Simulation summary

formula & space group & system & experimental value & functional & remark & result \\
\hline
wurtzite AlN & P63mc & neutral H_i, 36-atom supercell & - & revPBE & - & net spin moment of the cell 1 μB; largest spin moment on one atom 0.491 μB \\
wurtzite InP & P63mc & (10-10) surface, 3.6 Å thick film & InP (P63mc): band gap 1.42 eV (nanostructure, 300 K, photoluminescence) & hybrid DFT (HSE06) & - & computed band gap 2.52 eV \\
GeSi5 & Imm2 & - & - & DFT (PBEsol) & - & computed widest gap near the Fermi level 0.448 eV; computed gap between filled and empty levels 0.448 eV \\
Sr2OS & R-3m & (11-20) surface, 7.8 Å thick film & - & DFT (PBE) & doubtful: it includes the strain energy of another functional's geometry & surface energy 0.59 J/m2 \\
ZrSnHf2Si2O12 & C2 & - & - & DFT (PBEsol) & - & mean electron mass 1.23 m_e \\
In2Ag9Au & P4/mmm & neutral V_In, 24-atom supercell & - & revPBE+D3(BJ) & - & density of states within about 0.4 eV of the Fermi level 0.258 states/eV per atom \\
Ti5ZrN6 & C2/m & (100) surface, 6.4 Å thick film & - & r2SCAN+rVV10 & - & computed band gap 0.00 eV \\
AlTh2 & - & (101) film, roughly 11 Å in thickness, outermost Th sites occupied by Sc & - & DFT (PBEsol) & - & mean distance to the nearest neighbour 2.991 Å; height between the outermost atoms 9.160 Å; distance from a replaced site to the nearest atom of the rest of the film 2.818 Å \\
NiCoPt2Lu4Sb4 & R3m & - & - & DFT (PBEsol) & - & energy of formation -1.01 eV/atom \\
BiSb3S3Te3 & Cm & sheet, 1 layer thick & - & HSE06@PBE & - & computed band gap 1.22 eV \\
In3GaAlP4As & Cm & - & - & PET-OMat-S+D3(BJ) (machine-learned potential) & - & bulk modulus 69 GPa \\
WTa4C5 & I4/m & (100) surface, 10.6 Å thick film & - & DFT (PBE) & - & computed band gap 0.00 eV \\